Computed values

LDA predicts that the (11-20) surface of In2GaAl2P5 (R3m) (6.0 Å film) has an electron affinity of 5.06 eV.
GGA-PBEsol predicts that a K2NiF4-type Ba2ZrO4(001) slab (6.7-Å-thick slab) has a surface energy of 0.59 J/m².
PET-MAD-S 1.6 (machine-learned potential) predicts that ordered ZnS0.8Se0.2 (Imm2) has an energy of formation of -0.99 eV per atom.
GGA-PBE predicts that a freestanding sheet of W2Mo2S5Se3 (Cm) (1-layer) (remark: doubtful) has an electron affinity of 3.71 eV.
HSE gives a sheet of ScSbSe2S a calculated band gap of 1.71 eV.
rSCAN gives TaWCN (Cm) (remark: doubtful: it includes the strain energy of another functional's geometry) an energy of formation of -0.71 eV per atom.
Experimentally, C (bilayer graphene, P63/mmc) has a work function of 4.69 eV (few layers, 2 layers, 300 K, scanning Kelvin probe microscopy). LDA gives a sheet of C (R-3m) (3 layers) a work function of 4.67 eV.
As measured, Au (fcc, Fm-3m) has a mean surface energy of 1.4 J/m² (solid surface tension). GGA-PBE gives an Au(111) slab (Fm-3m) (11.8-Å-thick slab) (remark: doubtful: it includes the strain energy of another functional's geometry) a surface energy of 0.55 J/m².
PET-OMat-S (machine-learned potential) predicts that the Vac_As^{0} defect in InAlAsP (Pmm2) (32-site supercell, all Δμ = 0 relative to the elemental phases) has a defect formation energy of 2.52 eV.
GGA-PBEsol gives an AgInS2(11-20) slab (P3m1) (6.1-Å-thick slab) an electron affinity of 4.60 eV.
PET-MAD-S 1.6 (machine-learned potential) gives a Ta2O5(010) slab (Pmmn) (6.6-Å-thick slab) a surface energy of 0.81 J/m².
GGA-PBEsol gives a Sr2TiSnO6(100) slab (I4/m) (11.2-Å-thick slab) an electron affinity of 3.60 eV.
GGA-PBEsol gives BaSrZrTiO6 (F-43m) (remark: doubtful: the cell and its end members may not have kept one structure) an energy of mixing from Ba2ZrTiO6 and Sr2ZrTiO6 in the Fm-3m structure of 4.022 meV/atom.
GGA-PBE gives Ti3Ni (Pm-3m) a density of 5.513 g/cm³, a mean distance to the nearest neighbour of 2.783 Å, a lattice constant a of 3.935 Å, a mean distance from Ti to its 12 nearest neighbours of 2.783 Å and a mean distance from Ni to its 12 nearest neighbours of 2.783 Å.
rev-vdW-DF2 predicts that Sb substituting for Nb in NbMoSe4 (P-6m2) (1 in 4) has a density of states within about 0.4 eV of the Fermi level of 0.300 states/eV per atom.
GGA-PBEsol gives a (10-10) surface slab of SnCu (around 7 angstroms thick, outermost tin swapped out for aluminum) (remark: doubtful) a density of states within about 0.2 eV of the Fermi level of 0.432 states/eV per atom.
GGA-PBEsol predicts that the Co_Pt defect in Ti2Pt2SiGe (P-4m2) (1 out of 8) has a substitution energy of 1.04 eV.
vdW-DF-cx predicts that a Be3ZnS2Te2(11-20) slab (R3m) (7.7-Å-thick slab) has an electron affinity of 3.41 eV.
GGA-PBEsol gives Cu2InAlO4 (P-3m1) (remark: doubtful) a hole mass (harmonic mean over directions) of 3.278 m_e.
GGA-PBEsol predicts that HfTiNO (R3m) has a lattice constant a of 3.106 Å and a lattice constant c of 15.15 Å.
GGA-PBEsol gives the (100) surface of MnFeGaBi (Pmn21) (4.1 Å film) a density of states within about 0.2 eV of the Fermi level of 1.010 states/eV per atom, a spin polarisation near the Fermi level of -5.92 % and a largest spin moment on one atom of 3.443 μB.
GGA-PBE gives the (100) surface of B11 TiAg (P4/nmm) (8.7 Å film) a mean distance to the nearest neighbour of 2.776 Å, a distance between the film's outermost nuclei of 7.376 Å and a shortest distance between two atoms of 2.670 Å.
r²SCAN predicts that the (001) surface of Ta2VC3 (Immm) (9.2 Å film) has a density of states within about 0.2 eV of the Fermi level of 0.493 states/eV per atom.
GGA-PBEsol gives a (111) surface slab of CuNi3 (around 8 angstroms thick, outermost copper swapped out for platinum) a density of states within about 0.2 eV of the Fermi level of 1.574 states/eV per atom, a spin polarisation near the Fermi level of -70.11 % and a largest spin moment on one atom of 0.603 μB.
Experimentally, bulk ZrO2 (tetragonal, P42/nmc) has a band gap of 5.8 eV. HSE06@PBE predicts that a ZrO2(100) slab (P42/nmc) (3.6-Å-thick slab) has a calculated band gap of 5.39 eV.
TPSS gives Co substituting for Ni in NiIn2 (I4/mcm) (1 in 8) a density of states within about 0.4 eV of the Fermi level of 0.512 states/eV per atom.
PW91 gives wurtzite MgSe (P63mc) a volume of 27.5 Å³ per atom.
GGA-PBE gives a zinc-blende SnC(110) slab (F-43m) (hydrogen-terminated film, 10.7 Å thick) a calculated smallest direct gap of 1.487 eV.
GGA-PBE gives a HfZrCN(11-20) slab (R3m) (9.7-Å-thick slab) (remark: doubtful: it includes the strain energy of another functional's geometry) a surface energy of 3.15 J/m².
LAK gives a sheet of HfSnN2Cl2 an ionization potential of 7.37 eV.
Measurements on undoped SiO2 (P42/mnm) find an optical gap of 8.75 eV (single crystal, 290 K, optical absorption threshold). PBE+D3(BJ) predicts that the F_O defect in stishovite (SiO2) (P42/mnm) (1 out of 16) has a calculated widest gap near the Fermi level of 3.970 eV and a calculated gap between filled and empty levels of 0.000 eV.
GGA-PBEsol gives a neutral Cl vacancy in LaTeCl (Pnma) (24-atom cell) a mean outward shift of the defect site's first shell of neighbours of -0.027 Å and a largest shift of a host atom of 0.193 Å.